[PBEsol] tetragonal YSc2InN4 (P4/mmm, #123): formation energy = -1.40 eV atom⁻¹
[PBEsol] anhydrous copper nitroprusside (FeCuC5N6O), +1.2% biaxial strain parallel to (001): net spin moment = 0.07 Bohr magnetons per atom
[SevenNet-l3i5 (machine-learned potential)] Ti2CoAl (F-43m): volume per atom = 14.5 Å³/atom
[PET-MAD-S 1.6 (machine-learned potential)] trigonal ZrNbCGe (P-3m1, #164): lowest zone-center optical phonon frequency (negative if imaginary) = 97.27 cm-1
[HSE06] rhombohedral GaAlB3N5 (R3m, #160), under an applied pressure of 10 GPa: theoretical Eg (direct) = 4.892 eV
[HISS] Sc2Si (P-3m1): density of states within about 0.2 eV of the Fermi energy = 0.531 states/eV per atom, average band velocity magnitude at EF = 2.671 10⁵ m/s
[r2SCAN] WC-type zirconium monotelluride: volume per atom = 24.3 Å³/atom; vs measured: volume 23.63 Å³/atom (diffraction)
[PBEsol] monoclinic Mg2LaTaO6 (P2_1/c, #14): Debye temperature derived from elastic moduli = 485.2 K
[SevenNet-0 (machine-learned potential)] PbCd2ZnSe4 (Pm): lowest zone-center optical phonon frequency (negative if imaginary) = 19.60 cm-1
[HSE06+D3] tetragonal Ca4ClF3At4 (I-42m, #121): theoretical bandgap = 3.98 eV
[r2SCAN+SOC] cubic Hf3TiCN3 (Pm-3m, #221), fixed Hf3ZrCN3 cell: density of states within about 0.2 eV of the Fermi energy = 0.378 states/eV per atom
[PET-MAD-S 1.6 (machine-learned potential)] TlGaPAs (R3m): arithmetic mean of the Voigt and Reuss shear moduli = 29.54 GPa, VRH Young's modulus = 76.06 GPa, C11 = 101.5 GPa, C12 = 38.19 GPa, C13 = 34.14 GPa, C33 = 122.0 GPa
[SevenNet-0 (machine-learned potential)] ScPdGa (Cmcm): bulk elastic modulus = 113 GPa
[B1WC] monoclinic ordered Mg0.5Cd0.5Te0.5S0.5 (Pm, #6): theoretical Eg (direct) = 2.003 eV
[PBEsol] trigonal InGaAlN3 (P3m1, #156) (remark: without LO-TO splitting): highest phonon wavenumber at q = 0 (without LO–TO splitting) = 743 cm-1
[MS0] trigonal K4SeSO6 (P3m1, #156), -2% biaxial strain parallel to (0001): volume per atom = 18.4 Å³/atom
[LAK] orthorhombic TaVSn (Imma, #74): volume per atom = 18.1 Å³/atom
[r2SCAN] Ga3PAsSb (C2221): formation energy = -0.37 eV atom⁻¹
[PBEsol+DMFT] Cu2CoGeSe4 (I-42m), on the lattice of Cu2CoSnSe4: theoretical bandgap = 0.00 eV
[HSE06] cubic ZrCoNiZn (F-43m, #216): theoretical bandgap = 0.00 eV
[r2SCAN+D3(BJ)] orthorhombic SbAsS3 (Pmn2_1, #31): volume per atom = 23.4 Å³/atom
[PBEsol+SOC] CsErS2 (R-3m): largest local spin magnetic moment μ_spin = 2.602 μ_B, maximum absolute local orbital moment = 3.154 μ_B
[SevenNet-0 (machine-learned potential)] tetragonal Ru3RhSn8 (P422, #89): volume per atom = 20.3 Å³/atom
[HSE06] orthorhombic BeZn4SeTe4 (Imm2, #44), under biaxial strain of +1.5% in the (001) plane, other dimensions fixed: theoretical bandgap = 2.24 eV
[HISS] CsCl-type RuSi (Pm-3m), +2.25% shear strain between [110] and [001]: theoretical bandgap = 0.00 eV; vs measured: unstrained RuSi (P213): band gap 0.26 eV (electrical transport)
[r2SCAN] orthorhombic ordered CsPbICl1.5Br0.5 (Amm2, #38), [100], [001] shear strain component = +5.4%: energy relative to the unstrained structure = 1.702 meV atom⁻¹, shear stress σs = 0.246 GPa
[r2SCAN+SOC] monoclinic CsAgAlF6 (C2, #5): volume per atom = 18.5 Å³/atom; vs measured: CsAgAlF6 (Pnma): volume 15.37 Å³/atom (diffraction)
[PBEsol] trigonal ordered Cs0.5Rb1.5KAs (P3m1, #156), under an applied pressure of 2 GPa: lowest zone-center optical phonon frequency (negative if imaginary) = 41.20 cm-1
[DD-r2SCANH] triclinic Sb4O7 (P-1, #2), fixed Bi4O7 cell: theoretical bandgap = 4.06 eV
[TASK] rhombohedral SrGeS2 (R-3m, #166): theoretical Eg (direct) = 2.490 eV
[PBEsol] PdCuGa2 (Fm-3m): volume per atom = 13.9 Å³/atom
[PBEsol] orthorhombic TaVIr2O8 (Immm, #71), -0.5% biaxial strain parallel to (001): net spin moment = 0.07 Bohr magnetons per atom